{"formula": "CuAu-ordered GaP0.5As0.5", "case": "(001) plane strained biaxially by +1.5%", "xc": "GFN1-xTB (tight binding)", "average volume per atom [A^3/atom]": 24}
{"formula": "B20 PtAl", "case": "at a pressure of 6 GPa", "xc": "EAM (force field)", "average volume per atom [A^3/atom]": 15}
{"formula": "antifluorite sodium sulfide", "case": "(001) plane strained biaxially by +1%", "experimental value": "unstrained Na2S (Fm-3m): volume = 23.39 Å³/atom (diffraction)", "xc": "DFT-PBEsol", "average volume per atom [A^3/atom]": 23}
{"formula": "InAlP2", "sg": "P3m1", "case": "-4.5% biaxial strain in the (0001) plane", "xc": "GFN1-xTB (tight binding)", "average volume per atom [A^3/atom]": 22}
{"formula": "tetragonal B2NP", "sg": "I-42d, no. 122", "xc": "DFT-PBEsol", "average volume per atom [A^3/atom]": 8}
{"formula": "CaF2-type nickel disilicide", "case": "at a pressure of 5 GPa", "experimental value": "NiSi2 (Fm-3m) at ambient pressure: volume = 13.17 Å³/atom (diffraction)", "xc": "DFT-PBEsol", "average volume per atom [A^3/atom]": 13}
{"formula": "cubic Li3Sb (lithium antimonide)", "sg": "Fm-3m, no. 225", "case": "(001) plane strained biaxially by -0.8%", "experimental value": "unstrained Li3Sb (Fm-3m): volume = 17.75 Å³/atom (diffraction)", "xc": "PBEsol+D3(BJ)", "average volume per atom [A^3/atom]": 16}
{"formula": "B2AsSb", "sg": "R3m", "case": "-3% uniaxial strain along [0001]", "xc": "DFT (LDA)", "average volume per atom [A^3/atom]": 15}
{"formula": "ZnO (zinc oxide)", "case": "at a pressure of 4 GPa", "experimental value": "ZnO (P63mc) at ambient pressure: volume = 11.90 Å³/atom (293 K, diffraction)", "xc": "DFT (LDA)", "average volume per atom [A^3/atom]": 11}
{"formula": "trigonal ordered Sn0.5Ge0.5", "sg": "P-3m1, no. 164", "xc": "GFN1-xTB (tight binding)", "average volume per atom [A^3/atom]": 29}
{"formula": "rhombohedral NaTaN2", "sg": "R-3m, no. 166", "case": "(11-20) plane strained biaxially by -2.4%", "xc": "PET-OMAD-S (machine-learned potential)", "average volume per atom [A^3/atom]": 11}
{"formula": "tetragonal ordered Ta0.5Nb0.5Ru", "sg": "P4/mmm, no. 123", "xc": "DFT-PBEsol", "average volume per atom [A^3/atom]": 16}
{"formula": "zinc blende gallium nitride", "sg": "F-43m, no. 216", "experimental value": "GaN (P63mc): volume = 11.52 Å³/atom (diffraction)", "xc": "DFT-PBE", "average volume per atom [A^3/atom]": 12}
{"formula": "Cr3Si-type Nb3Sb", "case": "at a pressure of 9 GPa", "experimental value": "Nb3Sb (Pm-3n) at ambient pressure: volume = 18.19 Å³/atom (diffraction)", "xc": "WC", "average volume per atom [A^3/atom]": 17}
{"formula": "trigonal ZrSiC2", "sg": "P3m1, no. 156", "xc": "MACE-MPA-0 (machine-learned potential)", "average volume per atom [A^3/atom]": 13}
{"formula": "tetragonal RhNiAl2", "sg": "P4/mmm, no. 123", "xc": "DFT (LDA)", "average volume per atom [A^3/atom]": 12}